Simulation summary

Q: What does r2SCAN meta-GGA give for Zr3Pd4In2 (space group P-3m1)?
A: The atomic volume is 18.4 Å^3/atom.

Q: What does MACE-MPA-0 (machine-learned potential) give for ZrIrSi (space group Pnma)?
A: The atomic volume is 16.4 Å^3/atom.

Task: estimate the GGA-PBEsol result for arsenic dioxide (AsO2) (space group C2/c).
Answer: atomic volume 10.5 Å^3/atom
Experiment gives AsO2 (Pnma) a volume of 13.63 Å³/atom (diffraction).

Q: What does GGA-PBEsol give for ordered Hf0.5Zr0.5Pt6In (space group I4/mmm)?
A: The atomic volume is 15.9 Å^3/atom.

Task: estimate the r2SCAN meta-GGA result for ZnSb2O6 (space group C2/m) (at 10 GPa).
Answer: atomic volume 11.3 Å^3/atom
In experiments on ZnSb2O6 (P42/mnm) at ambient pressure, the volume is 11.19 Å³/atom (diffraction).

Task: estimate the r2SCAN meta-GGA result for Co2SeS (space group P-3m1).
Answer: atomic volume 13.4 Å^3/atom

Q: What does r2SCAN meta-GGA give for ordered PbZnSe0.5Te1.5 (space group P-4m2)?
A: The atomic volume is 34.7 Å^3/atom.

Task: estimate the GFN1-xTB (tight binding) result for body-centered cubic columbium.
Answer: atomic volume 19.1 Å^3/atom
As measured, it has a volume of 18.07 Å³/atom (diffraction).

Task: estimate the HSE06 hybrid DFT result for ordered FrNa0.5Li0.5Se (space group P-4m2) (+3% uniaxial deformation along [100]).
Answer: atomic volume 33.3 Å^3/atom

Task: estimate the HSE12s result for Zr2IrCo (space group R-3m).
Answer: atomic volume 17.5 Å^3/atom

Q: What does WC give for Ba2In6Cd (space group P-3m1)?
A: The atomic volume is 28.8 Å^3/atom.

Task: estimate the HSE06 hybrid DFT result for LiLuNiPb (space group F-43m).
Answer: atomic volume 17.4 Å^3/atom